Simulation summary

| crystal | space group | system | theory | remark | result | measured |
|---|---|---|---|---|---|---|
| Li3Ti2SbO6 | C2/m | - | PBE | - | density of states within about 0.4 eV of the Fermi level 0.360 states/eV per atom; spin polarisation near the Fermi level 91.77 %; largest spin moment on one atom 0.664 μB | - |
| BiVS4 | P2/m | -0.75% uniaxial strain along [010] | PBE+D3(BJ) | - | volume 20.1 Å³/atom | - |
| tungsten disulfide | P63/mmc | - | r2SCAN+D3(BJ)-ATM | without LO-TO splitting | highest zone-center phonon 443 cm-1 | highest zone-centre phonon 438.3 cm⁻¹ (powder, 300 K, infrared reflectance) |
| T′-La438 | - | under biaxial strain of +2% in the (001) plane | PBE | - | volume 14.2 Å³/atom | unstrained La4Ni3O8 (I4/mmm): volume 13.72 Å³/atom (diffraction) |
| Ca2PI | R-3m | -1.2% uniaxial strain parallel to [11-20] | PBE | doubtful | electron effective mass 0.48 m_e | - |
| ZrSi3C3Sn | P3m1 | - | PBEsol | - | formation energy 0.29 eV/atom | - |
| ordered Mg0.25Cd0.5Zn0.25Te | Pm | external pressure of 1.5 GPa | PBEsol | - | volume 31.3 Å³/atom | - |
| HfZrV2O8 | C222 | - | CHGNet 0.3.0 (machine-learned potential) | without LO-TO splitting | highest zone-center phonon 772 cm-1 | - |
| GST124 | - | free-standing 2D crystal | PBEsol | - | lattice constant a 4.181 Å; mean distance to the nearest neighbour 2.944 Å; height between the outermost atoms 10.91 Å | - |
| Tl3ClBr2 | P-6m2 | +2.4% biaxial strain in the (0001) plane, other dimensions held | PBE | without LO-TO splitting | highest zone-center phonon 123 cm-1 | - |
| HfSnNbSe6 | P3m1 | - | rev-vdW-DF2 | - | formation energy -0.81 eV/atom | - |
| Cd2PH | P-6m2 | external pressure of 6 GPa | r2SCAN | - | calculated smallest direct gap 1.280 eV | - |
| silica | Ama2 | under biaxial strain of -2% in the (100) plane | HSE06@PBE | - | calculated band gap 7.58 eV | unstrained SiO2 (amorphous): band gap 8.8 eV (photoconductivity threshold taken as the gap) |
| Sc2F3Cl3 | P-6m2 | - | r2SCAN+rVV10 | - | electron effective mass 1.53 m_e | - |
| PbZnO2 | P4mm | +2.4% [110] uniaxial strain, lateral dimensions fixed | rev-vdW-DF2 | - | mean distance to the nearest neighbour 2.136 Å; shortest distance from O to its first shell of neighbours 2.053 Å; longest distance from O to its first shell of neighbours 2.053 Å | - |
| Ba2LaSbO6 | R-3 | - | PBEsol | - | volume 16.0 Å³/atom | - |